DFT results

crystal, symmetry, system, method, remark, result, measured
Ti4NbN5, Immm, -, vdW-DF2, -, mean density of states in a window of roughly ±0.2 eV centred on EF 0.525 states/eV per atom, -
SiGe7, Cm, -, DFT (PBE), -, volume per atom 23 Å3/atom, -
trigonal MoNbN2, "P3m1, No. 156", -, PET-OMat-S (machine-learned potential), -, C44 16.16 GPa, -
VSe2, -, "sheet, +1% biaxial strain in its plane", hybrid DFT (HSE06), not the ground state, largest atomic spin magnetic moment 1.278 μB, -
naquite (iron monosilicide), -, -, MACE-MPA-0 (machine-learned potential), -, volume per atom 11 Å3/atom, -
monoclinic Ni3Co4NbSi4, "Pm, No. 6", -, DFT (PBE), -, volume per atom 12 Å3/atom, -
tetragonal GeWO5, "I4mm, No. 107", -, DFT (PBEsol), doubtful: it includes the strain energy of another functional's geometry, heat of formation -1.7 eV atom⁻¹, -
W2MoN3, Amm2, +2% biaxial strain in the (001) plane, DFT (r2SCAN), -, distance from molybdenum to the furthest atom in its first coordination sphere 2.231 angstrom; strain component in the direction normal to (001) -1.327 %, -
KLaMn2O6, P4/mmm, spins alternating (001) planes, DFT (PBEsol), -, largest atomic spin magnetic moment 2.494 μB; E − EFM (FM-initialized reference) -136.2 meV per Mn atom, -
NiCd3, Pm-3m, -, DFT (r2SCAN), -, mean density of states in a window of roughly ±0.2 eV centred on EF 0.399 states/eV per atom; mean Fermi velocity ⟨vF⟩ 9.281 10⁵ m/s; VRH shear modulus G 28.73 GPa; Young's modulus (Voigt–Reuss–Hill average) 78.10 GPa; C11 112.3 GPa; C12 82.34 GPa, -
In3Al3N4P2, P3m1, -, PET-OMAD-S (machine-learned potential), -, bulk elastic modulus 115 GPa, -
trigonal ZnAgLuP2, "P3m1, No. 156", -, DFT (PBEsol), doubtful, mean electronic dielectric constant ε∞ 18.54; zero-frequency electronic refractive index (directional average) 4.306, -
GeBiSbSe4, R3m, -, DFT-LDA, -, volume per atom 26 Å3/atom, -
Ru2NiAl3, Cmmm, -1.5% biaxial strain in the (001) plane, DFT (PBEsol), -, energy difference ΔE with respect to the unstrained lattice 7.177 meV/atom; half-trace of the in-plane stress tensor (compression negative) -5.947 GPa, -
Ti2TaAl3, P4/mmm, -, DFT (PBEsol), -, mean density of states in a window of roughly ±0.2 eV centred on EF 0.725 states/eV per atom, -
SnGeS4, -, "sheet, on the lattice of SnGeSe4", hybrid DFT (HSE06), -, IP 7.5 eV, -
wurtzite SiGe, -, "(0001) biaxial strain, ε = +1%", DFT (PBEsol), -, calculated lowest direct bandgap 0.232 eV, -
2H-tungsten(IV) telluride, "P6_3/mmc, No. 194", "(0001) biaxial strain, ε = +1.6%", rev-vdW-DF2, -, strain component in the direction normal to (0001) -0.798 %, -
hexagonal TlW3O9, "P6mm, No. 183", "(10-10) biaxial strain, ε = -1.2%", PET-OMat-S (machine-learned potential), -, energy difference ΔE with respect to the unstrained lattice 5.685 meV/atom; half-trace of the in-plane stress tensor (compression negative) -5.342 GPa, -
WS2, P63/mmc, +1.2% uniaxial strain along [11-20], GW (G₀W₀@PBE), -, calculated energy gap 1.3 eV, "WS2 (layered van der Waals crystal, P63/mmc): band gap 1.4 eV (300 K, ionic liquid-gated ambipolar transistor transfer curves)"
SnSi3, P-4m2, -, GFN1-xTB (tight binding), -, volume per atom 24 Å3/atom, -
tetragonal AlZr, "P4/mmm, No. 123", "[001] axis strained by +1.6%, remaining dimensions unchanged", DFT (r2SCAN), -, mean NN distance 3.015 angstrom; shortest Zr–X distance (X in the first shell) 3.015 angstrom; distance from zirconium to the furthest atom in its first coordination sphere 3.038 angstrom, -
orthorhombic Ni3CoSi8, "Pmmm, No. 47", under an applied pressure of 10 GPa, DFT (PBEsol), -, unit cell dimension a 3.731 angstrom; b 5.232 angstrom; length of lattice vector c 7.462 angstrom; ρ 5.242 g/cm³; mean NN distance 2.264 angstrom; shortest Co–X distance (X in the first shell) 2.255 angstrom, -
tetragonal RuTiSr2O6, "P4/mmm, No. 123", -, RPBE, -, mean density of states in a window of roughly ±0.2 eV centred on EF 0.385 states/eV per atom, -
tetragonal Zn2HfSr, "P4/mmm, No. 123", uniaxial strain ε = +1% along [001], SevenNet-0 (machine-learned potential), -, energy difference ΔE with respect to the unstrained lattice 0.266 meV/atom; axial stress under uniaxial loading (tensile positive) 0.372 GPa, -
tetragonal perovskite VPbO3, -, ↑↓↑↓ spin stacking of (110) planes, DFT-LDA, -, magnetic moment 0.0 μB/atom, -
IrCuAl, Pmmm, -, DFT (PBEsol), -, "ρ 9.917 g/cm³; mean NN distance 2.439 angstrom; unit cell dimension a 2.693 angstrom; b 4.183 angstrom; length of lattice vector c 12.61 angstrom; ⟨dNN⟩ (Ir site, 10-fold coordination) 2.650 angstrom", -
monoclinic Ge3Si3N8, "Pm, No. 6", "(100) biaxial strain, ε = -2.4%", DFT (PBE), doubtful, directional harmonic mean hole mass ⟨1/mh*⟩⁻¹ 9.152 mₑ; energy difference ΔE with respect to the unstrained lattice 17.93 meV/atom, -
rhombohedral lithium aluminum disulfide, "R3m, No. 160", in the unit cell of LiAlSe2, LAK, doubtful, directional harmonic mean hole mass ⟨1/mh*⟩⁻¹ 1.190 mₑ, -
orthorhombic GaAlIn2Sb3As, "Amm2, No. 38", -, PET-OMat-S+D3(BJ) (machine-learned potential), -, elastic Debye temperature θD 227.1 K, -
rutile-type silicon(IV) oxide, -, -, DFT (PBE), doubtful, bulk elastic modulus 271 GPa, bulk modulus 316 GPa (stishovite)
rhombohedral Al12Ni3PrEr4, "R-3m, No. 166", -, DFT (PBE), -, heat of formation -0.3 eV atom⁻¹, -